Volume: theory against experiment

### Ba2LaNbO6 (C2/m)
| source | value | notes |
|---|---|---|
| measured | 15.61 Å³/atom | 300 K, diffraction |
| measured | 16.10 Å³/atom | diffraction |
| vdW-DF-cx | 16.04 Å³/atom | calculated |
| MACE-MPA-0 (machine-learned potential) | 16.67 Å³/atom | calculated |
| DFT (PBEsol) | 15.82 Å³/atom | calculated |
| DFT (PBE) | 16.5 Å³/atom | calculated |
| AM05 | 15.99 Å³/atom | calculated |
| DFT (LDA) | 15.51 Å³/atom | calculated |
| WC | 15.96 Å³/atom | calculated |
| hybrid DFT (HSE06) | 16.04 Å³/atom | calculated |

### CeZn2 (Imma)
| source | value | notes |
|---|---|---|
| measured | 21.93 Å³/atom | diffraction |
| DFT (PBE) | 20.99 Å³/atom | calculated |
| DFT (r2SCAN) | 21.19 Å³/atom | calculated |

### Na2Ca3Si3O10 (C2/c)
| source | value | notes |
|---|---|---|
| measured | 13.76 Å³/atom | diffraction |
| DFT (r2SCAN) | 13.12 Å³/atom | calculated |
| PBE0 | 13.24 Å³/atom | calculated |

### K4HgP2 (R-3m)
| source | value | notes |
|---|---|---|
| measured | 35.78 Å³/atom | diffraction |
| r²SCAN+D3 | 34.77 Å³/atom | calculated |
| hybrid DFT (HSE06) | 36.16 Å³/atom | calculated |
| DFT (PBE) | 36.61 Å³/atom | calculated |
| HSE06+D3 | 33.48 Å³/atom | calculated |
| DFT (LDA) | 33.03 Å³/atom | calculated |
| CHGNet 0.3.0 (machine-learned potential) | 35.82 Å³/atom | calculated |
| DFT (PBEsol) | 34.9 Å³/atom | calculated |
| DFT (r2SCAN) | 35.77 Å³/atom | calculated |

### Ba2V3O9 (P21)
| source | value | notes |
|---|---|---|
| measured | 14.70 Å³/atom | diffraction |
| hybrid DFT (HSE06) | 15.09 Å³/atom | calculated |
| r²SCAN+D3(BJ)-ATM | 14.67 Å³/atom | calculated |
| r²SCAN+rVV10 | 14.51 Å³/atom | calculated |
| PBE+U | 15.73 Å³/atom | calculated |
| DFT (r2SCAN) | 14.91 Å³/atom | calculated |
| PET-OMat-S (machine-learned potential) | 15.93 Å³/atom | calculated |
| DFT (PBEsol) | 14.64 Å³/atom | calculated |
| r²SCAN+U | 14.94 Å³/atom | calculated |

### SnS (Pnma)
| source | value | notes |
|---|---|---|
| measured | 24.54 Å³/atom | diffraction |
| measured | 24.19 Å³/atom | diffraction |
| measured | 24.31 Å³/atom | diffraction |
| PET-OMAD-S (machine-learned potential) | 23.23 Å³/atom | calculated |
| WC | 23.89 Å³/atom | calculated |
| DFT (LDA) | 23.04 Å³/atom | calculated |
| AM05 | 23.66 Å³/atom | calculated |
| DFT (PBEsol) | 23.48 Å³/atom | calculated |
| DFT (PBE) | 25.94 Å³/atom | calculated |
| SevenNet-l3i5 (machine-learned potential) | 25.48 Å³/atom | calculated |
| HSE06+D3 | 23.06 Å³/atom | calculated |

### GeCl4 (P21/c)
| source | value | notes |
|---|---|---|
| measured | 29.76 Å³/atom | 193 K, diffraction |
| vdW-DF-cx | 31.61 Å³/atom | calculated |
| HSEsol | 35.33 Å³/atom | calculated |
| r²SCAN+rVV10 | 28.13 Å³/atom | calculated |
| r²SCAN+D4 | 29.26 Å³/atom | calculated |

### Sr3Al2Si2 (Immm)
| source | value | notes |
|---|---|---|
| measured | 26.64 Å³/atom | diffraction |
| DFT (PBE) | 27.98 Å³/atom | calculated |
| DFT (PBEsol) | 27.04 Å³/atom | calculated |
| PET-OMat-S (machine-learned potential) | 28.09 Å³/atom | calculated |
| DFT (r2SCAN) | 27.97 Å³/atom | calculated |
| MACE-MPA-0 (machine-learned potential) | 27.6 Å³/atom | calculated |